Simulation summary

With MACE-MPA-0 (machine-learned potential), we obtain for Mg3Cd3Zn2O8 (Pmm2) (+1.5% biaxial strain in the (001) plane) a volume per atom of 12 Å³ per atom.

Calculations on BiGaO3 (C2/m) with SevenNet-l3i5 (machine-learned potential) yield a volume per atom of 14 Å³ per atom.

As measured, unstrained CaAl2 (Fd-3m) has a volume of 21.49 Å³/atom (diffraction). With PBEsol, we obtain for C15 CaAl2 (+3% (001) biaxial strain) a volume per atom of 22 Å³ per atom.

Calculations on Ca2PbSnO6 (#87) (pressure: 6 GPa) with r²SCAN yield a volume per atom of 13 Å³ per atom.

With MACE-MPA-0 (machine-learned potential), we obtain for CoAg (Amm2) a volume per atom of 15 Å³ per atom.

With rev-vdW-DF2, we obtain for ZrI4 (zirconium(IV) iodide) (#215) a volume per atom of 46 Å³ per atom.

With PBEsol, we obtain for K2NiF4-type Sr2ZrO4 (-1.5% (001) biaxial strain) a volume per atom of 15 Å³ per atom.

Experiment gives K4ZnAs2 (R-3m) a volume of 36.67 Å³/atom (293 K, diffraction). With PET-OMat-S (machine-learned potential), we obtain for K4ZnAs2 (#20) a volume per atom of 35 Å³ per atom.